DFT results

charge-compensated Ni-doped tetragonal ZrO2 (P42/nmc) with Ni on 6.25% of cation sites and vacancies on 3.12% of O sites, stress-free, one quasi-random Zr30Ni2O62 cell / HSE06 on r²SCAN+rVV10 geometries (remark: not checked against measurements) / computed band gap (counting any defect levels): 4.89 eV
antipolar orthorhombic (Pbca) Hf0.5Zr0.5O2 with Ca on 3.12% of the cation sites and compensating vacancies on 1.56% of the O sites, clamped to the polar phase's (001) plane at -3% biaxial strain, in its own lowest orientation, one quasi-random Zr16Hf15CaO63 cell / HSE06 on r²SCAN+rVV10 geometries (remark: not checked against measurements) / computed band gap (counting any defect levels): 5.47 eV
tetragonal (P42/nmc) Hf0.5Zr0.5O2 with Y on 6.25% of the cation sites and F on 3.12% of the anion sites, stress-free, one quasi-random Hf15Zr15Y2O62F2 cell / HSE06 (remark: not checked against measurements; the tetragonal cell is distorted, and is tetragonal only on average) / computed band gap (counting any defect levels): 5.88 eV
layer-ordered wurtzite AlN with In on 25% of cation sites, all in every second (0001) cation layer, stress-free, Al36In12N48 cell, lowest unconstrained path found for polarization reversal in 48 formula units / HSE06 on r²SCAN+rVV10 geometries / computed band gap (at the transition state): 3.13 eV
PbSnO3 (R3c) / DD-PBE0 on r²SCAN+rVV10 geometries / computed band gap: 2.91 eV [lab value: PbSnO3 (Fd-3m): band gap 2.8 eV (powder, UV-vis diffuse reflectance)]
tetragonal P42/nmc ZrO2 with N occupying 3.12% of anion sites and compensating V_O on 1.56% of O sites, clamped to the polar phase's (111) plane at +2% biaxial strain, in its own lowest orientation, Zr32O61N2 cell / r2SCAN (remark: not checked against measurements; the tetragonal cell is distorted, and is tetragonal only on average) / computed band gap (counting any defect levels): 4.04 eV
16-formula-unit anatase TiO2 cell containing 1 substitutional Mg_Ti and 2 interstitial H_i, lowest arrangement found, stress-free, space group P1 / HSE06 on r²SCAN+rVV10 geometries (remark: not checked against measurements) / computed band gap: 3.68 eV
scandium-doped wurtzite GaN (33.3% of cation sites), stress-free, one quasi-random Ga32Sc16N48 cell / LDA (remark: the same calculation in HSE06 missed its lab check) / computed band gap (counting any defect levels): 2.68 eV
P21/c HfO2 with 12.5% of the cations replaced by Ga and 12.5% by Nb, stress-free, one quasi-random Hf24Ga4Nb4O64 cell / PBEsol (remark: not checked against measurements) / computed band gap (counting any defect levels): 2.88 eV
P21/c Hf0.5Zr0.5O2 with 12.5% of the cations replaced by La and 6.25% by W, stress-free, one quasi-random Hf13Zr13La4W2O64 cell / HSE06 (remark: not checked against measurements; the monoclinic phase is strongly distorted) / computed band gap (counting any defect levels): 4.35 eV
wurtzite Al0.67Sc0.33N with B on 16.7% of the cation sites, (0001) film at -3% biaxial strain, one quasi-random Al24Sc16B8N48 cell, lowest unconstrained path found for polarization reversal in 48 formula units / HSE06 on r²SCAN+rVV10 geometries / computed band gap (at the transition state): 3.35 eV
monolayer H-WTe2 on a polar monolayer of α-In2Se3, 2×2 on √3×√3 cells, rotated by 30°, the polar layer strained to fit, the polar layer's dipole towards H-WTe2, which lies on its fourfold side / rev-vdW-DF2 with spin-orbit coupling (remark: not checked against measurements) / computed band gap: 0.33 eV
tetragonal HfO2:In,Ta (P42/nmc, 12.5% In and 12.5% Ta relative to all cations), stress-free, one quasi-random Hf24In4Ta4O64 cell / r2SCAN (remark: not checked against measurements; the tetragonal cell is distorted, and is tetragonal only on average) / computed band gap (counting any defect levels): 4.17 eV
polar o-HfO2 with 6.25% of the cations replaced by Si, (001) film at +1% biaxial strain, one quasi-random Hf30Si2O64 cell, uniform polarization reversal with oxygen crossing the cation planes, through Pbcm / HSE06 on r²SCAN+rVV10 geometries (remark: the polar phase is strongly distorted) / computed band gap (at the transition state): 5.63 eV
germanium-doped o-HfO2 (Pbcn), dopant content 25% of cation sites, stress-free, one quasi-random Hf24Ge8O64 cell / HSE06 on r²SCAN+rVV10 geometries (remark: not checked against measurements) / computed band gap (counting any defect levels): 5.44 eV
orthorhombic antipolar ZrO2 (space group No. 61, Pbca) containing scandium on 6.25% of its cation sites and charge-balancing oxygen vacancies on 1.56% of its O sites, clamped to the polar phase's (111) plane at -1% biaxial strain, in its own lowest orientation, one quasi-random Zr30Sc2O63 cell / HSE06 on r²SCAN+rVV10 geometries (remark: not checked against measurements) / computed band gap (counting any defect levels): 4.94 eV
a 3-layer stack of MoSi2N4 in AbBcBbA CaAbAaC AbBcBbA stacking, sites lettered from the bottom, anions in capitals / HSE06 on r²SCAN+rVV10 geometries (remark: not checked against measurements) / computed band gap: 2.23 eV
Y,Ce-codoped t-HfO2 (P42/nmc) with 6.25% Y and 3.12% Ce on the cation sublattice and 1.56% of O sites vacant for charge compensation, stress-free, one quasi-random Hf29Y2CeO63 cell / LDA (remark: not checked against measurements) / computed band gap (counting any defect levels): 2.22 eV
polar Pca2₁ phase of Hf0.5Zr0.5O2 with 6.25 cat.% Sb and compensating vacancies on 1.56% of O sites, stress-free, one quasi-random Hf15Zr15Sb2O63 cell / r²SCAN+rVV10 (remark: not checked against measurements) / computed band gap (counting any defect levels): 2.56 eV
wurtzite GaN alloyed with Zn and Ta at 4.17% and 2.08% of the cation sites, respectively, stress-free, one quasi-random Ga45Zn2TaN48 cell, uniform polarization reversal through the layered hexagonal structure / HSE06 on r²SCAN+rVV10 geometries / computed band gap (at the transition state): 2.66 eV
antipolar orthorhombic (Pbca) ZrO2 doped with 6.25 cat.% Ti, clamped to the polar phase's (001) plane at -2% biaxial strain, in its own lowest orientation, one quasi-random Zr30Ti2O64 cell / HSE06 on r²SCAN+rVV10 geometries (remark: not checked against measurements) / computed band gap (counting any defect levels): 4.63 eV
polar orthorhombic Hf0.5Zr0.5O2 (space group Pca2_1) with 6.25% of the cations replaced by Al and 6.25% by Ta, (001) film at -2% biaxial strain, one quasi-random Hf14Zr14Al2Ta2O64 cell / PBEsol (remark: not checked against measurements) / computed band gap (counting any defect levels): 3.65 eV
polar orthorhombic (Pca21) HfO2, clamped to the polar phase's (101) plane at -2% biaxial strain, in its own lowest orientation / HSE06 on r²SCAN+rVV10 geometries (remark: not checked against measurements) / computed band gap: 6.16 eV
cadmium-doped wurtzite ZnO (25% of cation sites), (0001) film at +2% biaxial strain, one quasi-random Zn36Cd12O48 cell / PBEsol (remark: the same calculation in HSE06 missed its lab check) / computed band gap (counting any defect levels): 0.35 eV